Computed values

DFT (LDA) predicts that Bi$_{2}$As$_{3}$P$_{3}$S$_{12}$ (Pm) has a hole conductivity effective mass (directional harmonic mean) of 1.318 m₀.
PET-OMat-S (machine-learned potential) gives molybdenum triboride (C2/m) an enthalpy of formation of -0.25 eV per atom.
DFT-r2SCAN gives CdPdAu$_{6}$ (I4/mmm) (at 4 GPa) a volume of 17.0 Å³ per atom.
DFT-HSE06 predicts that AcZn2VN4 (I-42m) (-2% uniaxial strain along [001]) has a theoretical band-gap energy of 2.41 eV.
PET-OMAD-S (machine-learned potential) predicts that Mg$_{2}$Ge$_{2}$PN$_{3}$ (C2) has a bulk modulus B of 116 GPa.
optB88-vdW predicts that rock-salt yttrium nitride (-1.5% uniaxial strain along [001]) has a volume of 14.5 Å³ per atom. Experiment gives unstrained YN (Fm-3m) a volume of 14.65 Å³/atom (diffraction).
PBEsol+D3(BJ) gives Ba2CdSeO6 (Fm-3m) an enthalpy of formation of -1.88 eV per atom.
DFT-PBEsol gives BeZnGe$_{2}$As$_{4}$ (I$\bar{4}$) (+2.25% shear strain between [100] and [001]) (remark: without LO-TO splitting) a highest-frequency Γ mode without LO–TO splitting of 520 cm-1.
optB88-vdW gives rhombohedral perovskite BiAlO$_{3}$ a volume of 11.5 Å³ per atom.
DFT-PBEsol gives NaLiZrSe$_{3}$ (C2/m) a volume of 21.8 Å³ per atom.
DFT-PBEsol gives scandium phosphate (P2$_{1}$/c) (remark: doubtful) an electron band mass of 1.39 m₀.
r2SCAN+SOC gives Nb$_{4}$C$_{3}$N (Cmmm) a volume of 11.2 Å³ per atom.